Computed values

| compound | symmetry | case | observed | theory | result |
|---|---|---|---|---|---|
| Ge2InSbTe5 | P3m1 | -1.5% uniaxial strain along [1-100] | - | rev-vdW-DF2 | energy difference ΔE with respect to the unstrained lattice 1.006 meV/atom; axial stress under uniaxial loading (tensile positive) -0.682 GPa |
| CoFe | I41/amd | - | CoFe (CsCl type (B2), Pm-3m): saturation moment per atom = 2.35 μB (atomically ordered) | LDA | magnetization M 1.8 Bohr magnetons per atom |
| ordered ZnSn₀.₅Ge₀.₅O₃ | R3 | +2% biaxial strain in the (0001) plane | - | PBE | cell length a 5.319 Å; c lattice constant 13.54 Å; theoretical density 6.278 g cm⁻³; mean NN distance 1.984 Å; d_min(O–first shell) 1.930 Å; longest O–neighbour distance in the first coordination sphere 2.369 Å |
| γ-HMnO₂ | - | at 4 GPa | HMnO2 (P21/c) at ambient pressure: volume = 8.45 Å³/atom (diffraction) | MACE-MPA-0 (machine-learned potential) | average volume per atom 9 Å^3/atom |
| TiO₂ | P4₂/nmc | on the lattice of HfO2 | unstrained TiO2 (anatase, I41/amd): electron mass = 1 m_e (smallest effective mass, slightly oxygen-deficient) | LDA | electron effective mass m* 0.66 mₑ |
| Zr₂N₂O | I4/mmm | at 4.5 GPa | - | GW (G₀W₀@PBEsol) | calculated bandgap 2.7 eV |
| Cd4SSe2Te | Pm | +2% biaxial strain in the (001) plane | - | r²SCAN | average volume per atom 30 Å^3/atom |
| ZrTa₂NbN₄ | Cmmm | at 3 GPa | - | r²SCAN | density of electronic states g(E) within roughly 0.2 eV on either side of the Fermi level 0.367 states/eV per atom |
| InGaAl2O6 | Cm | -1% biaxial strain in the (010) plane | - | PBEsol | energy difference ΔE with respect to the unstrained lattice 2.193 meV/atom; average of the two in-plane principal stresses (tension taken as positive) -3.230 GPa |
| PbSnSTe | P2/m | - | - | PBEsol | energy relative to the ordered R3m structure 3.212 meV/atom |
| ordered SnS₀.₄Se₀.₆ | R-3m | - | - | PBE | E_form -0.4 eV per atom |
| Sb₂OS₂ | - | 2D sheet, +1.2% uniaxial strain in its plane, at right angles to a shortest lattice vector | - | HSE06 | electron affinity χ 3.2 eV |